{"compound": "paramelaconite (Cu4O3)", "experimental value": "volume 12.09 Å³/atom (diffraction)", "method": "r2SCAN", "volume per atom [Å^3/atom]": 11.8}
{"compound": "YNiSn3 (110)", "space_group": "Pbcm", "system": "spin-paired calculation", "method": "r2SCAN", "work function φ [eV]": 3.98}
{"compound": "Mg3CrO6", "space_group": "R-3", "method": "r2SCAN", "magnetic moment [μ_B/atom]": 0.00}
{"compound": "MgCoGa (011)", "space_group": "Imma", "method": "r2SCAN", "work function φ [eV]": 3.33}